Simulation summary

| Formula | Symmetry | System | Functional | Remark | Result | observed |
|---|---|---|---|---|---|---|
| orthorhombic HGaO<sub>2</sub> | Cmc2<sub>1</sub>, no. 36 | - | r²SCAN+rVV10 | - | highest zone-centre vibration of the computed cell 3191 cm⁻¹ | - |
| cubic Lu<sub>2</sub>Pb<sub>2</sub>O<sub>7</sub> | Fd-3m, no. 227 | - | HSE | - | calculated smallest direct gap 2.220 eV | - |
| tetragonal TiMo<sub>5</sub> | P4/mmm, no. 123 | - | r²SCAN | - | resistivity at 300 K 6.0 μΩ cm | - |
| CdSiP<sub>2</sub> chalcopyrite | - | -1% biaxial strain parallel to (001) | PET-OMat-S (machine-learned potential) | - | mean lattice thermal conductivity at 300 K 12.52 W/(m K); lattice thermal conductivity across the c axis at 300 K 12.83 W/(m K); lattice thermal conductivity along the c axis at 300 K 11.89 W/(m K); mean lattice thermal conductivity at 300 K with a single isotope of each element 12.89 W/(m K) | unstrained CdSiP2 (I-42d): thermal conductivity = 13.6 W/(m K) (295 K); unstrained CdSiP2 (chalcopyrite, I-42d): thermal conductivity = 13.6 W/(m K) (single crystal) |
| CsCl-type RuSi | Pm-3m, no. 221 | strained +2.25% in shear between [110] and [001] | HISS | - | calculated band gap 0.00 eV | unstrained RuSi (P213): band gap = 0.26 eV (electrical transport) |
| monoclinic SrCa<sub>4</sub>O<sub>5</sub> | C2/m, no. 12 | - | MACE-MPA-0 (machine-learned potential) | - | shear modulus (Hill average) 71.37 GPa; Young's modulus (Hill average) 173.8 GPa; Poisson's ratio (Hill average) 0.218; longitudinal speed of sound in a polycrystal 7.333 km/s; transverse speed of sound in a polycrystal 4.406 km/s; elastic Debye temperature 590.8 K | - |
| hexagonal YPd<sub>3</sub>Al<sub>2</sub> | P6/mmm, no. 191 | - | r²SCAN | - | density of states within about 0.2 eV of the Fermi level 0.475 states/eV per atom; Drude plasma energy (mean over directions) 5.625 eV; Drude plasma energy (in the basal plane) 3.980 eV; Drude plasma energy (along c) 7.953 eV; resistivity times mean free path, ρλ (mean over directions) 11.47 10⁻¹⁶ Ω m²; resistivity times mean free path, ρλ (in the basal plane) 18.08 10⁻¹⁶ Ω m² | - |
| rhombohedral InGaNAs | R3m, no. 160 | -1% biaxial strain parallel to (0001) | r²SCAN+D4 | - | volume 18.6 Å³/atom | - |
| LuRhAu2 | P4/mmm | - | GGA-PBEsol | - | bulk modulus 164 GPa | - |
| tetragonal YVO<sub>4</sub> | I4<sub>1</sub>/amd, no. 141 | at 1.5 GPa | rev-vdW-DF2 | - | volume 13.2 Å³/atom | YVO4 (I41/amd) at ambient pressure: volume = 13.28 Å³/atom (diffraction) |
| tetragonal ScB<sub>4</sub>N<sub>5</sub> | I-4m2, no. 119 | - | LDA | - | volume 7.0 Å³/atom | - |
| orthorhombic Au<sub>2</sub>Pt | Immm, no. 71 | at the lattice parameters of Rh<sub>2</sub>Pt | r²SCAN | - | lowest optical phonon at the zone centre (negative if imaginary) 121.0 cm⁻¹; electron-phonon coupling constant λ 0.082; electrons' mean free path at 300 K 67.87 nm | - |
| orthorhombic Cs<sub>2</sub>ZnSi | Cmcm, no. 63 | - | SevenNet-l3i5 (machine-learned potential) | - | formation energy 0.02 eV/atom | - |
| trigonal TiTaCN | P31m, no. 157 | at the lattice parameters of VTaCN | GGA-PBEsol | - | density of states within about 0.4 eV of the Fermi level 0.423 states/eV per atom | - |
| Pt2Cu5Ni | I4/mmm | -2% biaxial strain in the (100) plane | EAM (force field) | without LO-TO splitting | highest zone-center phonon 302 cm-1 | - |
| monoclinic TiSe<sub>2</sub>I<sub>2</sub> | C2/m, no. 12 | - | LDA | doubtful: it includes the strain energy of another functional's geometry | formation energy -0.92 eV/atom | - |
| α-Sn | Fd-3m | +1% biaxial strain in the (111) plane | mBEEF | - | volume 35.8 Å³/atom | unstrained Sn (Fd-3m): volume = 34.19 Å³/atom (diffraction) |
| SrCaZrPbO6 | R3 | -0.8% uniaxial strain along [1-100] | GGA-PBEsol | - | static dielectric constant 21.5 | - |
| solid hydrogen peroxide (HO) | P41212 | at 8 GPa | r²SCAN+D3(BJ) | - | lowest optical phonon at the zone centre (negative if imaginary) 133.1 cm⁻¹ | - |
| orthorhombic YRuIr | Imma, no. 74 | - | GGA-PBEsol | - | bulk modulus 202 GPa | - |
| tetragonal SrPdAuSi<sub>2</sub> | I-4m2, no. 119 | +2.4% uniaxial deformation along [110], cell otherwise fixed | GGA-PBEsol | - | density of states within about 0.2 eV of the Fermi level 0.448 states/eV per atom; energy relative to the unstrained cell 4.277 meV/atom; uniaxial stress, positive in tension 3.031 GPa | - |
| rhombohedral Ga<sub>3</sub>B<sub>2</sub>NAs<sub>4</sub> | R3m, no. 160 | - | SCAN+rVV10 | - | formation energy -0.03 eV/atom | - |
| rhombohedral Pb<sub>3</sub>Zn<sub>2</sub>Se<sub>5</sub> | R3m, no. 160 | - | rVV10 | - | lowest optical phonon at the zone centre (negative if imaginary) 18.68 cm⁻¹ | - |
| triclinic CdHg<sub>5</sub>S<sub>2</sub>Se<sub>4</sub> | P1, no. 1 | +1% biaxial strain parallel to (001) | optPBE-vdW | - | calculated band gap 0.00 eV | - |